ScAlSe₃ (Pm, No. 6) by rev-vdW-DF2 → net magnetization 0.00 Bohr magnetons per atom
CsCu₂InTe₃ (Ama2, No. 40) by r2SCAN+rVV10 → net magnetization 0.00 Bohr magnetons per atom
SbCl₃ (Pnma, No. 62) by r2SCAN+D3 → net magnetization 0.00 Bohr magnetons per atom
VReCo2B2 (Pmn21) by r2SCAN meta-GGA → net magnetization 0.00 Bohr magnetons per atom
Li5AlB2 (P3m1) by DFT (PBE) → net magnetization 0.00 Bohr magnetons per atom
BaTa₂O₃(AsO₄)₂ (R3̄m, No. 166) by r2SCAN meta-GGA → net magnetization 0.00 Bohr magnetons per atom
ZnAl₂GeN₄ (I4̄2m, No. 121) by r2SCAN+rVV10 → net magnetization 0.00 Bohr magnetons per atom
CuBeAlTe₃ (I4̄2d, No. 122) by r2SCAN meta-GGA → net magnetization 0.00 Bohr magnetons per atom
cubic Laves phase ZrZn₂ by DFT (PBEsol) → net magnetization 0.27 Bohr magnetons per atom [measured: saturation moment per atom 0.05667 μB (quoted from earlier work)]
LuPb₂ (P6₂22, No. 180) by r2SCAN meta-GGA → net magnetization 0.00 Bohr magnetons per atom
HfTa₂H₄ (I4₁/a, No. 88) by r2SCAN+rVV10 → net magnetization 0.00 Bohr magnetons per atom
CaBr₂ (Pnma, No. 62) by r2SCAN+rVV10 → net magnetization 0.00 Bohr magnetons per atom
Rb2LuInF6 (I4/m) by r2SCAN+rVV10 → net magnetization 0.00 Bohr magnetons per atom
Ca2Ir2Ge (C2/m) by r2SCAN meta-GGA → net magnetization 0.00 Bohr magnetons per atom
K₂SeBr₆ (Fm3̄m, No. 225) by r2SCAN meta-GGA → net magnetization 0.00 Bohr magnetons per atom
Sr₄SnS₅ (Imm2, No. 44) by HSE06 hybrid DFT → net magnetization 0.00 Bohr magnetons per atom